| formula | symmetry | case | theory | remark | result | lab value |
|---|---|---|---|---|---|---|
| Mn4NiC2As | P-6m2 | -0.8% biaxial strain in the (11-20) plane | r2SCAN meta-GGA | doubtful | E_strain 1.067 meV/atom; ⟨σ∥⟩ (tension positive) -1.759 GPa | - |
| TaF3Br | C2/m, No. 12 | - | rVV10 | - | bulk modulus K 19 GPa | - |
| Ca4AsS2Cl | I4/mmm, No. 139 | - | r2SCAN meta-GGA | - | bulk modulus K 51 GPa | - |
| LiHSe | Cc | - | B3PW91 | - | computed smallest direct gap 4.163 eV; 50th-percentile optical transition energy 8.378 eV | - |
| HfSiO4 | Cmmm | +1.2% biaxial strain in the (010) plane | DFT-LDA | - | electron effective mass 0.51 mₑ | - |
| GdCN2F | Cmcm, No. 63 | - | DFT (PBEsol) | - | bulk modulus K 86 GPa | - |
| NbMoAl6 | P4/mmm | - | optB88-vdW | - | near-Fermi-level density of states (DOS, window half-width ≈ 0.2 eV) 0.506 states/eV per atom | - |
| hafnium zirconium oxide Hf3ZrO8 | P-4m2, No. 115 | -1% (110) biaxial strain | MACE-MPA-0 (machine-learned potential) | - | atomic volume 11 Å³ per atom | - |
| BaRu2SnO6 | P4/mmm | - | DFT (PBEsol) | - | net magnetization 0.2 Bohr magnetons per atom | - |
| lead copper tungsten oxide Pb2CuWO6 | Fm-3m, No. 225 | in the unit cell of Pb2MnWO6 | DFT (PBEsol) | - | net magnetization 0.1 Bohr magnetons per atom | - |
| sodium tantalum niobium oxide Na4Ta3NbO12 | Im-3m, No. 229 | - | r2SCAN meta-GGA | - | atomic volume 12 Å³ per atom | - |
| K2TaSBr5 | I4mm, No. 107 | - | DFT (PBEsol) | - | enthalpy of formation -1.4 eV/atom | - |
| GaB2As3 | P63mc, No. 186 | +1% (0001) biaxial strain | r2SCAN meta-GGA | - | atomic volume 17 Å³ per atom | - |
| MnAlGe | Pmmn | spins parallel | r2SCAN meta-GGA | - | near-Fermi-level density of states (DOS, window half-width ≈ 0.4 eV) 0.363 states/eV per atom; spin polarisation in the vicinity of the Fermi level 31.70 %; maximum atom-resolved spin moment 2.599 Bohr magnetons | MnAlGe (P4/nmm): ordered moment = 1.4 μB (powder, for Mn, neutron diffraction) |
| Cd2SSe | P3m1, No. 156 | sheared by +2.25% between the [11-20] and [1-100] axes | HSE06@PBE | - | computed energy band gap 1.5 eV | - |
| Sc2Ge2O5 | P-3m1 | - | r2SCAN meta-GGA | - | electron effective mass 0.60 mₑ | - |